When KAg2CuO2 (space group I4/mmm, no. 139) is calculated with DFT-r2SCAN, the density of states within about 0.2 eV of the Fermi level is 0.067 states/eV per atom. When Ti6Cd2Cu (space group Fmmm) is calculated with r2SCAN-L, the density of states within about 0.2 eV of the Fermi level is 0.816 states/eV per atom. When La2InCuSi2 (space group P-6m2, no. 187) is calculated with r2SCAN+D4, the density of states within about 0.2 eV of the Fermi level is 0.556 states/eV per atom. When Ca3Cd2Al (space group P4/mmm, no. 123) is calculated with rev-vdW-DF2, the density of states within about 0.2 eV of the Fermi level is 0.547 states/eV per atom. We ran MS-PBEl on TaV2Si6 (space group C222) and found that its density of states within about 0.2 eV of the Fermi level is 0.465 states/eV per atom. We ran WC on Al (space group Fm-3m) (-3.6% uniaxial strain along [111], other dimensions held) and found that its density of states within about 0.2 eV of the Fermi level is 0.367 states/eV per atom, its mean Fermi velocity is 14.82 10⁵ m/s, its Drude plasma energy (mean over directions) is 12.41 eV, its Drude plasma energy (in the basal plane) is 12.60 eV, its Drude plasma energy (along c) is 12.04 eV and its resistivity times mean free path, ρλ (mean over directions) is 5.052 10⁻¹⁶ Ω m². Experimentally, unstrained Al (Fm-3m) has a plasma energy of 15.3 eV (Drude fit to optical data), a plasma energy of 14.8 eV, a plasma energy of 14.76 eV (Drude fit to measurements, epsilon infinity taken as 1) and a product of resistivity and mean free path of 7.6 10⁻¹⁶ Ω m² (single crystal, by Fuchs' model, residual resistivity against thickness). We ran LDA (VWN) on ZrSi2 (space group Cmcm, no. 63) and found that its density of states within about 0.2 eV of the Fermi level is 0.249 states/eV per atom. We ran DFT-HSE06 on TaNbRu (space group I4mm, no. 107) and found that its density of states within about 0.2 eV of the Fermi level is 0.560 states/eV per atom and its mean Fermi velocity is 5.069 10⁵ m/s. When BaCdIn3 (space group I-4m2, no. 119) is calculated with DFT (LDA), the density of states within about 0.2 eV of the Fermi level is 0.350 states/eV per atom. We ran DFT-HSE06 on MgY2Li (space group P4mm, no. 99) and found that its density of states within about 0.2 eV of the Fermi level is 1.087 states/eV per atom and its mean Fermi velocity is 2.642 10⁵ m/s. We ran DFT-HSE06 on NbMoSi4 (space group P4/mmm, no. 123) and found that its density of states within about 0.2 eV of the Fermi level is 0.189 states/eV per atom, its shear modulus (Hill average) is 176.0 GPa, its Young's modulus (Hill average) is 411.3 GPa, its elastic constant C11 is 349.0 GPa, its elastic constant C12 is 142.5 GPa and its elastic constant C13 is 100.5 GPa. When SrIrZn2 (space group R3m, no. 160) (-4.5% (0001) biaxial strain) is calculated with DFT-r2SCAN, the density of states within about 0.2 eV of the Fermi level is 0.389 states/eV per atom, the mean Fermi velocity is 4.213 10⁵ m/s, the energy relative to the unstrained cell is 63.19 meV/atom and the mean in-plane stress, positive in tension is -10.14 GPa. We ran r2SCAN+SOC on Sc2TiN3 (space group P-3m1, no. 164) and found that its density of states within about 0.2 eV of the Fermi level is 0.224 states/eV per atom. When PtCu2In (space group P4/mmm) is calculated with TASK, the density of states within about 0.2 eV of the Fermi level is 0.331 states/eV per atom and the mean Fermi velocity is 8.227 10⁵ m/s. We ran DFT-HSE06 on Zn4SnS5 (space group I4/mmm, no. 139) and found that its density of states within about 0.2 eV of the Fermi level is 0.107 states/eV per atom. We ran DFT (LDA) on Co2NiGe2 (space group R3m, no. 160) and found that its density of states within about 0.2 eV of the Fermi level is 0.474 states/eV per atom. We ran HISS+SOC on TaNb2C2 (space group Immm, no. 71) (using the ZrNb2C2 cell parameters) and found that its density of states within about 0.2 eV of the Fermi level is 0.275 states/eV per atom. When MoRu (space group Pm-3m, no. 221) (using the VRu cell parameters) is calculated with MS0, the density of states within about 0.2 eV of the Fermi level is 1.625 states/eV per atom and the mean Fermi velocity is 4.268 10⁵ m/s. When Pt3Pd (space group Pm-3m, no. 221) is calculated with DFT-PBEsol, the density of states within about 0.2 eV of the Fermi level is 1.812 states/eV per atom, the shear modulus (Hill average) is 71.59 GPa, the Young's modulus (Hill average) is 197.2 GPa, the elastic constant C11 is 337.9 GPa, the elastic constant C12 is 233.6 GPa and the elastic constant C44 is 88.54 GPa. When LaYCo (space group Immm, no. 71) (pressure: 4 GPa) is calculated with DFT-PBEsol (remark: doubtful: the average over energy may be far from the value at the Fermi level itself, and can even change the other way), the density of states within about 0.2 eV of the Fermi level is 0.908 states/eV per atom. We ran DFT-HSE06 on WMoGe4 (space group C2/m) and found that its density of states within about 0.2 eV of the Fermi level is 0.087 states/eV per atom. When ZrNb3C2P2 (space group P3m1, no. 156) is calculated with DFT (LDA), the density of states within about 0.2 eV of the Fermi level is 0.253 states/eV per atom. We ran r2SCAN-L on Ti3Ru (space group Fm-3m, no. 225) (remark: doubtful: the cells may be in different spin or electronic states, so their differences needn't come from the stated change) and found that its density of states within about 0.2 eV of the Fermi level is 1.880 states/eV per atom and its mean Fermi velocity is 2.811 10⁵ m/s. When Ga3AlAs3Bi (space group R3m, no. 160) is calculated with DFT-PBEsol, the density of states within about 0.2 eV of the Fermi level is 0.065 states/eV per atom, the shear modulus (Hill average) is 30.78 GPa, the Young's modulus (Hill average) is 78.86 GPa, the elastic constant C11 is 105.6 GPa, the elastic constant C12 is 40.54 GPa and the elastic constant C13 is 33.64 GPa.